DFT (PBEsol) run on zinc-blende GaSb (F-43m) finished: bulk modulus = 52 GPa [experiment: bulk modulus 56.3 GPa (zincblende)]
GFN1-xTB (tight binding) run on 2H-SiC, ε_biax = +0.8% in the (0001) plane finished: V/N = 11 Å³ per atom [experiment: unstrained SiC (P63mc): volume 10.34 Å³/atom (diffraction)]
PBE+D3(BJ) run on tetragonal rutile SnO2, ε_biax = +4.5% in the (001) plane finished: strain energy = 37.87 meV atom⁻¹, ⟨σ_∥⟩ (tension positive) = 10.17 GPa
PBE+D3(BJ) run on rock salt NaCl (#225), +1.6% strain applied along the [110] axis finished: strain energy = 0.637 meV atom⁻¹, tension-positive uniaxial stress = 0.576 GPa